Computed values

SevenNet-l3i5 (machine-learned potential) run on TaNbMo2 [P4/mmm] finished: frequency of the lowest Γ-point optical mode (negative values denote imaginary frequencies) = 101.2 cm^-1
r²SCAN run on CaBiN [Pmmn, #59] finished: V/N = 21.8 A^3/atom
SOGGA11 run on ordered Mg0.25Cd0.75ZnZr [I4mm, #107] finished: density of states within about 0.4 eV of the Fermi energy = 0.565 states/eV per atom, E_mix (ref. MgZrZn and CdZrZn, both P4/nmm) = -16.49 meV atom⁻¹
PBEsol run on AuCu3Hg4 [P4/mmm, #123] finished: ΔH_f = 0.12 eV atom⁻¹
PBEsol run on MnCo4Ga3 [R-3m, #166], -3.6% biaxial strain in (0001), no Poisson relaxation (remark: without LO-TO splitting) finished: maximum zone-center phonon frequency (no LO-TO splitting) = 319 cm^-1
HSE06 run on KInO2 [P63/mmc] finished: electron effective mass m* = 0.32 mₑ
rVV10 run on ZnSeO4 [I41/a] finished: arithmetic mean of the Voigt and Reuss shear moduli = 24.27 GPa, E_VRH = 62.97 GPa, elastic stiffness constant C11 = 146.4 GPa, elastic stiffness constant C12 = 98.74 GPa, elastic stiffness constant C13 = 45.68 GPa
r²SCAN run on Mg5CdS3Se3 [Pmm2, #25] finished: V/N = 19.6 A^3/atom
rigid-ion Morse (force field) run on high-pressure clinoenstatite (MgSiO3) [C2/c], -2.25% biaxial strain in the (001) plane (remark: doubtful: the cell's symmetry or starting geometry may have kept it from a lower structure) finished: total energy per atom referenced to zero strain = 7.595 meV atom⁻¹, direction-averaged in-plane stress σ_ip (positive for tension) = -1.553 GPa
r²SCAN run on ZnIn2SnO6 [R3, #146], +2.4% uniaxial deformation along [0001], cell otherwise fixed finished: average nearest-neighbor distance = 2.059 angstrom, smallest first-neighbour distance of zinc = 2.034 angstrom, first-shell Zn bond distance (max.) = 2.034 angstrom
HSE06 run on wurtzite-stannite MnCu2SiS4 finished: volumetric mass density = 3.718 g/cm3, average nearest-neighbor distance = 2.219 angstrom, cell length a = 7.553 angstrom, cell parameter along the b axis = 6.455 angstrom, c-axis lattice parameter = 6.199 angstrom, average distance between Mn and its 4 nearest neighbours = 2.452 angstrom; vs experiment: density = 3.7431 g/cm³ (orthorhombic, calculated from X-ray cell), a = 7.526, b = 6.424, c = 6.182 Å (2 K, neutron powder diffraction, on the paper's own axes)
HSE06 run on silica [I-42d, #122], uniaxial strain ε = +1% along [110] finished: calculated E_gap = 7.54 eV; vs experiment: unstrained SiO2 (amorphous, fused silica): band gap = 9.0 eV (298 K)
WC run on Ni3Ga [Pm-3m, #221] finished: total magnetic moment per atom = 0.13 μ_B/atom; vs experiment: Ni3Ga (Pm-3m): saturation moment per atom = 0.029 μB (doped with 0.1 at.% Fe; printed per Fe atom, magnetization)
r²SCAN run on Cr2MoVN4 [P3m1, #156], +2.4% biaxial strain parallel to (0001) finished: V/N = 9.0 A^3/atom
HSE12s run on Ti3Co [P6_3/mmc, #194] (remark: doubtful: it relaxed to a cell whose proportions differ from the given one's by over 8%) finished: density of states within about 0.2 eV of the Fermi energy = 0.936 states/eV per atom
r²SCAN run on LuWN3 [P2_1/m, #11] finished: bulk modulus = 87 GPa
BEEF-vdW run on chalcopyrite zinc silicon nitride, -1.2% biaxial strain parallel to (001) finished: V/N = 10.5 A^3/atom
LDA run on CaIrNiSi2 [I-4m2, #119] finished: density of states within about 0.2 eV of the Fermi energy = 0.536 states/eV per atom
r²SCAN run on ordered Sc0.25Ga0.25Al0.5N [Pmm2, #25] finished: ΔH_f = -1.40 eV atom⁻¹
rMS-RPBEl run on BaCaCu [I4mm] finished: V/N = 35.3 A^3/atom
HISS+SOC run on PbCdSe2 [R3m, #160], lattice fixed to that of HgCdSe2 finished: calculated E_gap = 1.04 eV
DD-PBE0 run on calcium sulfide [P6_3/mmc, #194] finished: calculated E_gap = 4.01 eV; vs experiment: CaS (Fm-3m): band gap = 4.41 eV
SCAN run on AgAl4Si [R-3m, #166] finished: calculated E_gap = 0.00 eV
HSE06 run on ilmenite zinc metastannate, uniaxial strain ε = +2.4% along [0001] (remark: without LO-TO splitting) finished: maximum zone-center phonon frequency (no LO-TO splitting) = 638 cm^-1